Crystal, Space group, System, measured, Method, Remark, Result
BaV2PdO8, "P-3, #147", "biaxial ε∥ = -2%, (11-20) plane", -, SevenNet-l3i5 (machine-learned potential), -, E_strained − E_unstrained 3.028 meV atom⁻¹; mean biaxial stress (tension positive) -1.617 GPa
Ti6O, "P-31m, #162", "biaxial ε∥ = +1%, (11-20) plane", "unstrained Ti6O (P-31m): a = 5.13, c = 4.74 Å (diffraction)", r2SCAN meta-GGA, -, cell length a 5.131 Å; c-axis lattice parameter 4.773 Å; ρ_calc 4.670 g/cm^3; average nearest-neighbor distance 2.093 Å; min. Ti–1NN distance 2.083 Å; maximum first-shell Ti–neighbour separation r_max 2.101 Å
LaCoH6, "R-3m, #166", "biaxial ε∥ = -1%, (0001) plane", -, r2SCAN meta-GGA, without LO-TO splitting, top zone-centre optical mode 1984 cm^-1
rock-salt tantalum carbide, -, -, -, r2SCAN+rVV10, -, density of electronic states g(E) within roughly 0.4 eV on either side of the Fermi level 0.301 states/eV per atom
Nb3CrC4, "Pm-3m, #221", "biaxial ε∥ = -2%, (001) plane", -, MS1, -, average volume per atom 10.4 Å³/atom
TiMoCo6, P4/mmm, -, -, HSE06 hybrid DFT, doubtful: it includes the strain energy of another functional's geometry, ΔEf 0.38 eV atom⁻¹
MgY2ScN, "P4/mmm, #123", -, -, r2SCAN meta-GGA, -, density of electronic states g(E) within roughly 0.2 eV on either side of the Fermi level 0.572 states/eV per atom
CaSnSe2, R-3m, -, -, DFT-LDA, -, Debye temperature (elastic) 280.2 K
BaCd3O4, "Cmmm, #65", -, -, DFT (PBEsol), -, ΔEf -1.27 eV atom⁻¹
PdPt3Ni4Ge2Si2, "I4mm, #107", -, -, DFT (PBEsol), -, average volume per atom 12.9 Å³/atom
magnesium selenide, "I-4m2, #119", -, "MgSe (phase not stated): cohesive energy 662 kJ/mol, or 3.43 eV per atom (heats of formation)", AFQMC, -, E_coh 3.587 eV atom⁻¹
Nb2AlSb3, "P-4m2, #115", -, -, MACE-MPA-0 (machine-learned potential), without LO-TO splitting, top zone-centre optical mode 307 cm^-1
Rh2Ga2Sn, "P-3m1, #164", -, -, HSE06 hybrid DFT, -, average volume per atom 16.8 Å³/atom
Na3AgCl3Br, "Pm-3m, #221", -, -, DFT-LDA, doubtful: it includes the strain energy of another functional's geometry, ΔEf -1.53 eV atom⁻¹
InGaBP3, Imm2, on the lattice of InGaBAs3, -, r2SCAN meta-GGA, -, average nearest-neighbor distance 2.342 Å; d_avg (P site to first-shell neighbours) 2.370 Å
Li7O2Cl3, "I4/mmm, #139", using the Li7O2Br3 cell parameters, -, DFT (PBEsol), -, static k value 32.2
zinc-blende Si0.5Ge0.5, "F-43m, #216", "+1% strain along [110], no Poisson relaxation", -, Tersoff (force field), -, E_strained − E_unstrained 1.117 meV atom⁻¹; axial stress under uniaxial loading (tensile positive) 1.674 GPa
AgHg2InSe2S2, "Cm, #8", -, -, r2SCAN meta-GGA, -, average volume per atom 27.0 Å³/atom
KNaTiF6, "P312, #149", -, -, DD-PBE0, -, calculated VBM–CBM gap 11.37 eV
rock-salt lanthanum antimonide, "Fm-3m, #225", -, -, DFT-LDA, -, density of electronic states g(E) within roughly 0.4 eV on either side of the Fermi level 0.200 states/eV per atom
MgY2ScP, "P4/mmm, #123", -, -, SevenNet-0 (machine-learned potential), -, elastic constant C44 11.51 GPa; isotropic Poisson ratio (VRH) 0.322; isotropic aggregate VP 5.109 km/s; vt (polycrystal) 2.619 km/s; Debye temperature (elastic) 287.4 K
chromium(II) diphosphate, "C2/m, #12", -, -, r2SCAN meta-GGA, not the ground state, lowest ω_opt(Γ) (< 0 if imaginary) 61.18 cm^-1
ordered Mg0.8Zn0.2S, "I-4m2, #119", -, -, SCAN+rVV10, -, hole effective mass (harmonic mean over directions) 0.819 mₑ
GaAlNAs, "Pmn21, #31", -, -, HSE06 hybrid DFT, -, calculated VBM–CBM gap 0.00 eV